Simulation summary

At the PBE level, the magnesium cadmium zinc telluride MgCdZn2Te4 [Pm, monoclinic] (under biaxial strain of -0.75% in the (001) plane) shows an average electron effective mass of 0.10 m0.
At the PBE+D3(BJ) level, AlB3N4 [Imm2, orthorhombic] shows an average electron effective mass of 0.82 m0.
At the HSE06 level, a 2D slab of GeBi2Te4 (both in-plane lattice constants changed by +1.5%) shows a calculated Eg^dir of 0.764 eV.
According to PBE, the silver arsenide AgAs3 [Pm-3m, cubic] (remark: doubtful) has a mean Fermi speed of 6.464 10⁵ m/s.
At the LDA level, Pb3TaPO8 [R3m, rhombohedral] shows an average electron effective mass of 0.65 m0.
At the PBEsol level, the gold aluminum gallium oxide Au4AlGa3O8 [P-3m1, trigonal] (remark: doubtful) shows an average DOS within approximately ±0.4 eV of the Fermi level of 0.058 states/eV per atom.
At the PBE level, the indium hafnium oxide In2Hf2O7 [C2/m, monoclinic] (pressure: 5 GPa) shows an average volume per atom of 14.7 Å³ per atom.
According to PBEsol, HgB2CSn [Pmn21] (remark: doubtful) has a lattice parameter b of 11.30 Å.
According to PBEsol, Sr2ZrHfO6 [Cm] (remark: doubtful) has a mh* (harmonic average over directions) of 1.322 m0.
At the PBE level, the gold mercury hydride AuHgH3 [Pm-3m, cubic] shows an average DOS within approximately ±0.2 eV of the Fermi level of 0.402 states/eV per atom.
According to AM05, fcc Ag has an average volume per atom of 16.7 Å³ per atom. Experiment gives it a volume of 17.06 Å³/atom (diffraction).
According to PET-OMat-S (machine-learned potential), PtNiGeSi [Pm, monoclinic] (remark: without LO-TO splitting) has a highest Γ-point phonon frequency of 375 cm⁻¹.